First-principles data

At the HSE06 level, a neutral thallium monovacancy (V_Tl) (9-fold site) in FeTl3Cl5 (space group Fmmm) (supercell size: 36 atoms) (remark: doubtful: the cells may be in different spin or electronic states, so their differences needn't come from the stated change) shows a maximum site-projected spin moment of 3.707 μ_B.
At the r2SCAN level, V3Mg2O8 (space group C2/m) shows a maximum site-projected spin moment of 0.830 μ_B.
According to r2SCAN, ordered Sr0.5Ca0.5CuF4 (space group I-4) has a maximum site-projected spin moment of 0.783 μ_B.
At the MS0 level, quadruple perovskite Mn4Cu3CaO12 (remark: doubtful: the moment doesn't fit the electron count, so bands are partly filled on this k-mesh) shows a maximum site-projected spin moment of 2.656 μ_B.
At the r²SCAN0 level, MnNiCa3O6 (space group R-3c) (remark: not the ground state) shows a maximum site-projected spin moment of 2.951 μ_B and a median ħω of optical transitions of 10.71 eV. Experiment gives it an ordered moment of 2.2 μB (for Mn, neutron powder diffraction).
According to r2SCAN, the (100) surface of VUC2 (space group Pnma) (11.0 Å thin film) (remark: doubtful: differences from other cells or methods may come from unequal k-meshes, smearings or other settings) has a maximum site-projected spin moment of 1.766 μ_B.
According to PBEsol, GdScO3 (space group Pnma) has a maximum site-projected spin moment of 6.774 μ_B.
At the LDA level, AlRuCrHf (space group F-43m) (remark: doubtful: the moment doesn't fit the electron count, so bands are partly filled on this k-mesh) shows a maximum site-projected spin moment of 2.645 μ_B.
According to PBEsol+SOC, OsCrTlO6 (space group P312) has a maximum site-projected spin moment of 1.884 μ_B and a magnitude of the largest atomic orbital magnetic moment of 0.063 μ_B.
At the r²SCAN+D3(BJ) level, VMgI4 (space group R-3m) shows a maximum site-projected spin moment of 2.823 μ_B.
According to HSE06, the (110) surface of BiNiO4 (space group I4_1md) (9.5 Å thin film) has a maximum site-projected spin moment of 1.043 μ_B.
According to rMS-RPBEl, Pb2FeTaO6 (space group Amm2) (remark: not the ground state) has a maximum site-projected spin moment of 4.105 μ_B. When Pb2FeTaO6 (alloy, R3m) is measured, the ordered moment is 3.08 μB (for Fe, 10 K, neutron powder diffraction).
According to HSE06, a molybdenum dopant on a silicon site (Mo_Si) (site 1 of 3) in BaSi2 (space group Pnma) (1 of 16 replaced) has a maximum site-projected spin moment of 1.498 μ_B.
According to PBEsol+U+SOC, the (10-10) surface of CoBaO2 (space group P3_121) (6.6 Å thin film) has a maximum site-projected spin moment of 2.717 μ_B and a magnitude of the largest atomic orbital magnetic moment of 0.213 μ_B.
According to HSEsol, InTiY2N (space group P4/mmm) has a maximum site-projected spin moment of 1.008 μ_B.
According to r²SCAN-L, MoMgF5 (space group C2/c) (remark: not the ground state) has a maximum site-projected spin moment of 2.583 μ_B.
According to HSE06, the (001) surface of MnCO3 (space group P2/c) (11.6 Å thin film) (remark: not the ground state) has a maximum site-projected spin moment of 4.462 μ_B.
At the MS0 level, CuCo3Mg2O8 (space group R3m) shows a maximum site-projected spin moment of 0.765 μ_B.
At the r2SCAN level, a sheet of InCrS3 (space group Cmc21) (1 layer) shows a maximum site-projected spin moment of 2.928 μ_B.
At the HLE17 level, RhNiF6 (space group R-3) shows a maximum site-projected spin moment of 1.722 μ_B.
According to r²SCAN+D3(BJ)-ATM, ReSc6O12 (space group R-3) has a maximum site-projected spin moment of 0.529 μ_B.
At the HISS level, SnVS3Se (space group Ima2) shows a maximum site-projected spin moment of 1.737 μ_B.
According to r2SCAN, Co7Fe5 (space group P3m1) (remark: doubtful: the result may owe much to the strain of another method's geometry) has a maximum site-projected spin moment of 2.672 μ_B.
At the LDA level, a neutral indium monovacancy (V_In) (site 4 of 4) in Al3In4P7 (space group R3m) (supercell size: 42 atoms) shows a maximum site-projected spin moment of 0.669 μ_B.